Computed values

Zn₄S₂SeTe (space group No. 156) by DFT (PBEsol) -> lowest zone-center optical phonon frequency (negative if imaginary) 37.12 cm⁻¹, lattice thermal conductivity (κxx + κyy + κzz)/3 at room temperature 9.349 W/(m K), in-plane (⊥ c) lattice thermal conductivity at room temperature 10.34 W/(m K), c-axis lattice thermal conductivity at room temperature 7.362 W/(m K), isotropic average of the lattice thermal conductivity tensor at room temperature in the absence of isotopic disorder 9.741 W/(m K)
hafnium titanate (space group No. 141) by vdW-DF-C09 -> calculated Eg 3.54 eV [experiment: HfTiO4 (orthorhombic, Pbcn): optical gap 3.42 eV (nanostructure, nanocrystalline sputtered film, allowed indirect transition, optical transmission)]
CaZn₂PBr₃ (space group No. 6) by DFT (PBEsol) -> static εr 10.5
YScZn₆ (space group No. 123) by MACE-MPA-0 (machine-learned potential) (remark: without LO-TO splitting) -> highest Γ-point phonon frequency 222 cm⁻¹
Hf2SSe3 (space group P-1), on the lattice of Ti2SSe3 by rev-vdW-DF2 -> density of states N(E) averaged over approximately EF ± 0.4 eV 0.142 states/eV per atom
SrMgAg5 (space group I-4m2), +1.5% uniaxial strain along [001], other dimensions held by DFT (PBEsol) -> calculated Eg 0.00 eV
Fr₂Na₂TeSe (space group No. 74) by DFT (PBEsol) -> aggregate compressional wave velocity VP 2.328 km/s, polycrystalline transverse sound velocity 1.256 km/s, Debye temperature ΘD from the average sound velocity 125.3 K
Tl₂CdZnF₆ (space group No. 225) by DFT (PBEsol) (remark: doubtful) -> hole effective mass mh* harmonically averaged over directions 1.447 m0
LuMoO₄Br (space group No. 2), -0.8% uniaxial strain along [001] by hybrid DFT (HSE06) -> calculated Eg 3.07 eV
RbNa₂CuO₂ (space group No. 139), on the lattice of CsNa2CuO2 by DSH -> calculated Eg 5.20 eV
PbSi5C2 (space group Amm2) by DFT (r2SCAN) -> calculated Eg 0.00 eV
cobalt monogermanide (space group No. 62), on the lattice of CoSi by DFT (LDA) -> density of states N(E) averaged over approximately EF ± 0.4 eV 0.582 states/eV per atom, largest local magnetic moment (spin contribution) 0.000 Bohr magnetons
SbInSe₂Te (space group No. 8) by HSE06+D3(BJ) -> calculated smallest valence-to-conduction band gap at the same k-point 0.204 eV
Tl₂AgRhH₆ (space group No. 164) by DFT (PBEsol) -> effective mass of electrons 0.46 m0
chalcopyrite AISe (space group No. 122) by WC (remark: without LO-TO splitting) -> highest Γ-point phonon frequency 207 cm⁻¹ [experiment: highest zone-centre phonon 219 cm⁻¹ (single crystal, polarised far-infrared reflectivity at room temperature)]
Co₂AlSi₂ (space group No. 164) by PET-OMAD-S (machine-learned potential) (remark: without LO-TO splitting) -> highest Γ-point phonon frequency 433 cm⁻¹
BaCaLa2Rh (space group P4/mmm) by PET-OMAD-S (machine-learned potential) -> isotropic shear modulus μ (Hill approximation) 13.17 GPa, Young's modulus (Voigt–Reuss–Hill average) 34.62 GPa, elastic stiffness c11 69.32 GPa, elastic stiffness c12 28.36 GPa, elastic stiffness c13 13.56 GPa, elastic stiffness c33 42.64 GPa
ScRhCd₄ (space group No. 216) by HSE12 (remark: doubtful: the gap is so narrow that the bands may be crossed or inverted) -> calculated Eg 0.08 eV
In₂GaN₃ (space group No. 164) by DFT (PBEsol) -> calculated smallest valence-to-conduction band gap at the same k-point 0.630 eV
RaSrBiAsO6 (space group R3) by hybrid DFT (HSE06) -> calculated smallest valence-to-conduction band gap at the same k-point 3.812 eV
Cs2Li2SSe (space group P4mm) by DFT (PBEsol) (remark: doubtful) -> effective mass of electrons 0.61 m0
hexagonal close-packed elemental rhodium by PBEsol+DMFT -> calculated Eg 0.00 eV [experiment: Rh (Fm-3m): band gap 0 eV (a metal, no gap)]
Y₂LuCrO (space group No. 123), at 15 GPa by DFT (PBEsol) -> calculated Eg 0.00 eV
body-centered cubic gold by DFT (PBEsol) -> volume 17.0 Å³/atom [experiment: Au (Fm-3m): volume 16.88 Å³/atom (293 K, diffraction)]
Al₂SSe₂ (space group No. 109) by PET-OMAD-S+D3(BJ) (machine-learned potential) -> isotropic shear modulus μ (Hill approximation) 17.36 GPa, Young's modulus (Voigt–Reuss–Hill average) 43.57 GPa, E − E(Imm2) 56.26 meV atom⁻¹, isotropic Poisson ratio (VRH) 0.255, aggregate compressional wave velocity VP 4.070 km/s, polycrystalline transverse sound velocity 2.336 km/s
CoNiRu4 (space group P4/mmm) by MACE-MPA-0 (machine-learned potential) (remark: without LO-TO splitting) -> highest Γ-point phonon frequency 224 cm⁻¹
In₅NP₄ (space group No. 160), +1.5% uniaxial strain along [0001] by DFT (r2SCAN) -> unit-cell edge length a 4.041 Å, unit-cell parameter c 50.51 Å, ρ 4.966 g cm⁻³, average nearest-neighbor distance ⟨dNN⟩ 2.441 Å, minimum distance from In to its nearest neighbors 2.180 Å, longest In bond length in the first coordination shell 2.576 Å
rutile-type silicon(IV) oxide, -3% uniaxial strain along [100] by DFT (PBEsol) -> volume 7.8 Å³/atom [experiment: unstrained SiO2 (P42/mnm): volume 7.75 Å³/atom (diffraction)]
V2Te (space group I4/mmm) by MS2 -> enthalpy of formation -0.03 eV/atom
Ti₂S (space group No. 164) by DFT (PBEsol) -> density of states N(E) averaged over approximately EF ± 0.2 eV 0.552 states/eV per atom, ωp ∥ c 2.236 eV, out-of-plane (c-axis) ρλ product 27.16 10⁻¹⁶ Ω m²
ZrV2C2 (space group R-3m) by HSEsol -> lowest zone-center optical phonon frequency (negative if imaginary) 142.9 cm⁻¹
Fr6H2BrCl3 (space group Cm), +3% biaxial strain in the (100) plane by DFT (r2SCAN) (remark: without LO-TO splitting) -> highest Γ-point phonon frequency 517 cm⁻¹